{"formula": "ordered GaP0.5Sb0.5", "sg": "Pmn21", "case": "(1 0 0) slab, 8.3 Å film", "xc": "SevenNet-l3i5 (machine-learned potential)", "γ_surf [J/m²]": 0.43}
{"formula": "tetragonal CaTiO3", "sg": "I4/mcm", "xc": "rigid-ion Morse (force field)", "volume [Å^3/atom]": 11.3, "experiment": "volume 11.76 Å³/atom (298 K, diffraction)"}
{"formula": "portlandite (CaH2O2)", "case": "isolated sheet, 2 layers", "xc": "PBEsol+D3(BJ)", "electron affinity χ [eV]": 1.01}
{"formula": "alpha-quartz SiO2", "case": "(0001) slab, 9.1 Å film", "xc": "PBEsol", "electron affinity χ [eV]": 4.69, "experiment": "SiO2 (amorphous): electron affinity 0.9 eV (300 K, approximate)"}